First-principles data

1. SnSi2O6 (space group #5), under biaxial strain of -0.75% in the (001) plane: HSE06@PBE computed smallest direct gap 5.438 eV
2. beta-quartz SiO2, uniaxial strain ∥ [0001]: +3%: GW (G₀W₀@PBE) computed smallest direct gap 8.766 eV; vs experimental value: unstrained SiO2 (P42/mnm): optical gap 8.75 eV (single crystal, 290 K, optical absorption threshold)
3. Na2GeO3 (space group #36), at a pressure of 5 GPa: mBJ computed smallest direct gap 6.317 eV
4. ordered InSe0.75S0.25 (space group #156), under biaxial strain of -1% in the (0001) plane: PBE0@PBE computed smallest direct gap 1.945 eV
5. ordered Sn0.125Si0.375Ge0.5 (space group #115), +1.6% strain along the [001] axis, no transverse cell relaxation: HSE06@PBE computed smallest direct gap 0.958 eV
6. LiBiPb2O6 (space group R3), -1.5% biaxial strain in the (0001) plane: vdW-DF-C09 computed smallest direct gap 0.934 eV
7. cristobalite-type BPO4 (space group #82), under biaxial strain of +1.6% in the (001) plane: GW (G₀W₀@PBE) computed smallest direct gap 10.53 eV
8. Al2BN3 (space group #186), at a pressure of 8 GPa: DFT-PBEsol computed smallest direct gap 4.820 eV
9. lead scandium bismuth oxide (Pb2ScBiO6) (space group #123), at a pressure of 3 GPa: DFT-PBE (remark: doubtful: the gap is so narrow that the bands may be crossed or inverted) computed smallest direct gap 0.059 eV
10. InGa3N4 (space group Cm), -1% biaxial strain in the (100) plane: DFT (LDA) computed smallest direct gap 0.843 eV; vs experimental value: InGa3N4 (alloy, P63mc): band gap 2.55 eV (film, 105 nm, 295 K, optical transmission)
11. ScSbSeTe2 (space group #8): hybrid DFT (HSE06) computed smallest direct gap 0.784 eV
12. HfSiC2 (space group #186): GLLB-SC computed smallest direct gap 2.163 eV
13. rubidium zinc arsenide (RbZn4As3) (space group #123): DFT-PBEsol computed smallest direct gap 0.241 eV; vs experimental value: band gap 0.58 eV (polycrystal, Arrhenius fit of intrinsic resistivity above 595 K)
14. cubic ZrO2: GW (G₀W₀@LDA) computed smallest direct gap 5.233 eV; vs experimental value: ZrO2 (monoclinic, P21/c): smallest direct gap 5.3 eV (electron energy loss spectroscopy)
15. ordered Hg0.5Zn0.5Ga2S4 (space group #5), at a pressure of 3 GPa: HSE06@PBE computed smallest direct gap 2.751 eV
16. silver lithium sulfide (Ag3LiS2) (space group #72): vdW-DF computed smallest direct gap 1.959 eV
17. Pb2ZrTiO6 (space group R3m), -0.8% biaxial strain in the (0001) plane: DFT (LDA) computed smallest direct gap 2.726 eV
18. gallium aluminum phosphide (Ga2AlP3) (space group #119), lattice fixed to that of Ga2AlAs3: GW (G₀W₀@PBEsol) computed smallest direct gap 1.990 eV
19. ordered Sb2Se0.5S2.5 (space group #11): PBE0@PBE computed smallest direct gap 2.299 eV
20. Na-Mg-Bi compound NaMgBi (space group #129): hybrid DFT (HSE06) computed smallest direct gap 0.721 eV
21. scandium lead niobium oxide (ScPb2NbO6) (space group #25), uniaxial strain ∥ [010]: +0.8%: DFT-PBEsol computed smallest direct gap 2.352 eV; vs experimental value: unstrained ScPb2NbO6 (alloy, Pm-3m): band gap 3.2 eV (optical absorption edge)
22. magnesium osmium hydride (Mg2OsH6) (space group #225), under biaxial strain of +2% in the (111) plane: DFT (r2SCAN) computed smallest direct gap 3.722 eV
23. SrCaC2O6 (space group Pmc21): HSE06@PBE computed smallest direct gap 6.926 eV
24. ordered Mg0.25Zn0.75O (space group #6), at a pressure of 4 GPa: HSE06@PBE computed smallest direct gap 3.089 eV; vs experimental value: Mg0.25Zn0.75O (alloy, P63mc): band gap 3.83 eV (film, optical absorption)
25. ThCN (space group C2/m), -2% biaxial strain in the (100) plane: DFT (r2SCAN) computed smallest direct gap 1.844 eV
26. lead titanium tin oxide (Pb2TiSnO6) (space group #123), at a pressure of 15 GPa: DFT (r2SCAN) computed smallest direct gap 2.132 eV
27. beta-NaFeO2-type MgSiN2, under biaxial strain of +3% in the (010) plane: HSE06@PBE computed smallest direct gap 5.472 eV; vs experimental value: MgSiN2 (Pna21): smallest direct gap 6.35 eV (film, optical transmittance)
28. lead aluminum zirconium oxide (PbAl2ZrO6) (space group #155): HSE06@PBE computed smallest direct gap 4.279 eV
29. sulvanite Cu3VS4 (space group P-43m): DFT-PBE computed smallest direct gap 1.332 eV
30. La2YAlO6 (space group R-3), on the lattice of La2ScAlO6: DFT-PBE computed smallest direct gap 4.469 eV
31. ordered Cd0.5Hg0.5S0.5Se0.5 (space group #160), under biaxial strain of -4.5% in the (0001) plane: hybrid DFT (HSE06) computed smallest direct gap 0.716 eV
32. thallium cadmium titanium telluride (Tl2CdTiTe4) (space group #121): WC computed smallest direct gap 0.995 eV